Simulation summary

When orthorhombic germanium monosulfide is calculated with HSE06, the theoretical minimum direct energy gap is 1.749 eV. In the lab, GeS (Pnma) shows a smallest direct gap of 1.59 eV (single crystal, 295 K, photoreflectance).
We ran PBE on vanadium dioxide (VO$_{2}$) (space group I4$_{1}$/amd, No. 141) (in the unit cell of HfO$_{2}$) and found that its largest single-site spin moment (m$_{max}$) is 1.199 μB.
We ran r²SCAN+rVV10 on S1 Se3 W2 (space group Cm, No. 8) (ε$_{biax}$ = +1.6% in the (001) plane) and found that its volume is 21 Å³ per atom.
We ran SCAN on Pb1 S1 Se1 Sn1 (space group R3m, No. 160) and found that its theoretical bandgap is 0.5 eV.
We ran PBE on B2 ZrRu (space group Pm-3m) and found that its Debye characteristic temperature from elastic data is 379.8 K.
We ran GFN1-xTB (tight binding) on Ge9Si (space group R3m) (remark: without LO-TO splitting) and found that its highest Γ-point phonon frequency is 312 1/cm.
We ran HSE06 on a two-dimensional structure of Mo3 S5 Se1 (remark: doubtful) and found that its electron affinity (EA) is 3.8 eV.
We ran PBEsol on CdSnO3 (space group C2/m) (-1.2% biaxial strain in the (001) plane) and found that its average electron effective mass is 0.13 m₀.
We ran LDA on Pb7 S4 Se3 (space group R$\bar{3}$m, No. 166) (R$\bar{3}$m ordered phase, 14% dissimilar pairs) and found that its formation energy from the elements is -0.7 eV atom⁻¹.
When Ag7 In1 O4 (space group R$\bar{3}$m, No. 166) is calculated with PBE, the average electron effective mass is 0.29 m₀.
We ran LDA on Li4AlTaO6 (space group Amm2) (+3% biaxial strain in the (100) plane) and found that its theoretical bandgap is 3.1 eV.
When F4 K2 O1 W1 (space group Cmcm, No. 63) is calculated with PBEsol, the volume is 17 Å³ per atom.
When In2 N1 P1 (space group R3m, No. 160) (ε$_{biax}$ = +2% in the (0001) plane) is calculated with PBE, the out-of-plane strain normal to (0001) is -1.121 %.
We ran PBE on Ir1 Pt1 (space group Pm$\bar{3}$m, No. 221) and found that its electronic density of states near the Fermi level (within about 0.2 eV) is 1.558 states/eV per atom.
We ran PBEsol on Cu1 In2 (space group Immm, No. 71) and found that its formation energy from the elements is 0.2 eV atom⁻¹.
When Ga3AlAs4 (space group Pm) (+2% biaxial strain in the (001) plane, other dimensions held) is calculated with HSE06@PBE, the theoretical bandgap is 1.2 eV. Experimentally, Ga0.75Al0.25As (alloy, F-43m) has a band gap of 1.81 eV (film, 300 K, direct, reflectivity).